Calculated properties

compound	space group	system	theory	remark	result	measured
In2S2Te	Immm, no. 71	-	DFT-PBEsol	without LO-TO splitting	highest-frequency Γ mode without LO–TO splitting 282 cm⁻¹	-
CaLa2O6Sn	R3, no. 146	-	r²SCAN+D3(BJ)	-	calculated band gap 4.60 eV	-
Sc3PtIn2	P4/mmm	-	BLYP	-	lowest Γ-point phonon frequency excluding acoustic modes (imaginary reported as negative) 45.44 cm⁻¹	-
In5AlP4As2	P3m1	+0.8% biaxial strain in the (0001) plane	DFT-HSE06	-	calculated band gap 1.23 eV	-
Cd5S2Te3	Imm2, no. 44	-	DFT-r2SCAN	-	lowest Γ-point phonon frequency excluding acoustic modes (imaginary reported as negative) 30.51 cm⁻¹; orientation-averaged phonon thermal conductivity at 300 K 3.417 W/(m K); directionally averaged lattice thermal conductivity at 300 K without isotope scattering 3.456 W/(m K)	-
alpha-AlAsO4	-	-	DFT-HSE06	-	calculated band gap 6.31 eV	-
AuBr4K5	C2/m, no. 12	-	PET-OMAD-S (machine-learned potential)	-	E_f -1.47 eV per atom	-
RbB2NbO6	R-3	-	MACE-MPA-0 (machine-learned potential)	doubtful	arithmetic mean of the Voigt and Reuss shear moduli 34.61 GPa; E_Hill 86.56 GPa; C11 235.3 GPa; C12 76.73 GPa; C13 16.09 GPa; C33 37.91 GPa	-
Hf3TaO	Pm-3m	+1.5% uniaxial strain along [110]	DFT-PBEsol	without LO-TO splitting	highest-frequency Γ mode without LO–TO splitting 516 cm⁻¹	-
AuCuPd8	Cmmm, no. 65	-	EAM (force field)	-	incompressibility 182 GPa	-
3C-CSi	F-43m, no. 216	(111) biaxial strain, ε = +4.5%	PET-OMat-S (machine-learned potential)	-	volume 11.4 A^3/atom	unstrained CSi (F-43m): volume = 10.35 Å³/atom (diffraction)
AgSr2Te4Y	P2/m, no. 10	-	SevenNet-l3i5 (machine-learned potential)	-	volume 33.3 A^3/atom	-